DFT results

BaTeO3 (Ama2) / r2SCAN / formation enthalpy: -2.1 eV atom⁻¹
Rh7Zr13 (P3m1, No. 156) / r2SCAN / formation enthalpy: -0.6 eV atom⁻¹
NaSbSe2 (Pm, No. 6) / r2SCAN / formation enthalpy: -0.7 eV atom⁻¹
Pb2SrI6 (P-31m, No. 162) / r2SCAN+rVV10 / formation enthalpy: -1.1 eV atom⁻¹
NiCaN (P42/mmc, No. 131) / r2SCAN / formation enthalpy: -0.8 eV atom⁻¹
SnPd2Ba (P63/mmc, No. 194) / r2SCAN / formation enthalpy: -0.7 eV atom⁻¹
AlMgSi (Cmcm, No. 63) / r2SCAN / formation enthalpy: 0.0 eV atom⁻¹
Hf2Nb2C3 (R-3m) / r2SCAN / formation enthalpy: -0.9 eV atom⁻¹
CdMg2As2 (P3m1, No. 156) / r2SCAN / formation enthalpy: -0.6 eV atom⁻¹
benitoite-type TiBaGe3O9 / r2SCAN+rVV10 / formation enthalpy: -2.4 eV atom⁻¹
ReHgO4 (R-3, No. 148) / r2SCAN+rVV10 / formation enthalpy: -1.4 eV atom⁻¹
Na2C2O4 (P21/c, No. 14) / r2SCAN / formation enthalpy: -1.6 eV atom⁻¹ [lab value: formation enthalpy = -1323 kJ/mol (powder, 298.15 K, solution calorimetry)]